AlGa6PSb6 (#44) | PET-OMAD-S (machine-learned potential) (remark: without LO-TO splitting) | top zone-centre optical mode: 353 1/cm
In2Au6Ge (#12) | r2SCAN meta-GGA (remark: without LO-TO splitting) | top zone-centre optical mode: 155 1/cm
Sc6Co2Ru3 (Immm) | SevenNet-l3i5 (machine-learned potential) (remark: without LO-TO splitting) | top zone-centre optical mode: 251 1/cm
CTe2 (Pbcn), at 1.5 GPa | DFT-LDA (remark: without LO-TO splitting) | top zone-centre optical mode: 1079 1/cm
SnAuSc (#194) | PET-MAD-S 1.6 (machine-learned potential) (remark: without LO-TO splitting) | top zone-centre optical mode: 210 1/cm
In4NPSb2 (#160) | PET-MAD-S 1.6 (machine-learned potential) (remark: without LO-TO splitting) | top zone-centre optical mode: 515 1/cm
IrPt8 (I4/mmm) | DFT (PBEsol) (remark: without LO-TO splitting) | top zone-centre optical mode: 173 1/cm
In2PdRh (#225) | DFT-LDA (remark: without LO-TO splitting) | top zone-centre optical mode: 169 1/cm
RuNiLaGe2 (#119) | DFT (PBEsol) (remark: without LO-TO splitting) | top zone-centre optical mode: 282 1/cm
Fe3LiC (#221) | r2SCAN meta-GGA (remark: doubtful; without LO-TO splitting) | top zone-centre optical mode: 730 1/cm
C14H10Cl4FeO2S7 (#2) | r2SCAN+D3(BJ) (remark: without LO-TO splitting) | top zone-centre optical mode: 3186 1/cm
calcium diselenite (#15) | MACE-MPA-0+D3(BJ) (machine-learned potential) (remark: without LO-TO splitting) | top zone-centre optical mode: 830 1/cm
GaSrSiH (#156), -1.2% biaxial strain in the (10-10) plane | SOGGA (remark: doubtful: the differences between the cells may be largely numerical noise or rounding; without LO-TO splitting) | top zone-centre optical mode: 1097 1/cm
Cu2TlCsCl4 (#23) | PET-MAD-S 1.6+D3(BJ) (machine-learned potential) (remark: without LO-TO splitting) | top zone-centre optical mode: 391 1/cm
TiZrSi (#139) | DFT (PBEsol) (remark: without LO-TO splitting) | top zone-centre optical mode: 346 1/cm
TiIr2Al5 (I4/mmm) | HSE12 (remark: without LO-TO splitting) | top zone-centre optical mode: 378 1/cm
W3Ti2O12 (#60) | DFT (PBEsol) (remark: without LO-TO splitting) | top zone-centre optical mode: 939 1/cm
InMnNb6 (#200) | HSE06 hybrid DFT (remark: without LO-TO splitting) | top zone-centre optical mode: 285 1/cm
GaInNi4Ti2 (#123) | r2SCAN meta-GGA (remark: without LO-TO splitting) | top zone-centre optical mode: 274 1/cm
NaCu3S2 (R-3m) | PET-OMat-S (machine-learned potential) (remark: without LO-TO splitting) | top zone-centre optical mode: 232 1/cm
Pd4Cr3 (#139) | PET-OMat-S (machine-learned potential) (remark: without LO-TO splitting) | top zone-centre optical mode: 265 1/cm
AlCo2Ta2 (#127) | PET-OMat-S (machine-learned potential) (remark: without LO-TO splitting) | top zone-centre optical mode: 314 1/cm
NiPt4Fe5 (#47) | EAM (force field) (remark: without LO-TO splitting) | top zone-centre optical mode: 259 1/cm
Al4CoMgO8 (#216) | DFT (PBEsol) (remark: without LO-TO splitting) | top zone-centre optical mode: 747 1/cm
TlTi2BaO6 (#8) | SevenNet-l3i5 (machine-learned potential) (remark: without LO-TO splitting) | top zone-centre optical mode: 755 1/cm
CClN (#59), at 3 GPa | r2SCAN+D3(BJ) (remark: without LO-TO splitting) | top zone-centre optical mode: 2278 1/cm; vs measured: CClN (Pmmn) at ambient pressure: highest zone-centre phonon = 2210 cm⁻¹ (polycrystal, 78 K, Raman)
W2Ta3Si3 (#44) | PET-OMat-S (machine-learned potential) (remark: without LO-TO splitting) | top zone-centre optical mode: 325 1/cm
CoNbTa2Zr2 (#12) | PET-OMat-S (machine-learned potential) (remark: without LO-TO splitting) | top zone-centre optical mode: 258 1/cm
AlAu2Ti (#123) | r2SCAN meta-GGA (remark: without LO-TO splitting) | top zone-centre optical mode: 265 1/cm
ZnCd7S6Se2 (#156) | Stillinger-Weber (force field) (remark: without LO-TO splitting) | top zone-centre optical mode: 421 1/cm
W3Hf2Ta3 (#71) | PET-OMat-S (machine-learned potential) (remark: without LO-TO splitting) | top zone-centre optical mode: 178 1/cm
FeCo3Ni3 (Cm) | MACE-MPA-0 (machine-learned potential) (remark: without LO-TO splitting) | top zone-centre optical mode: 244 1/cm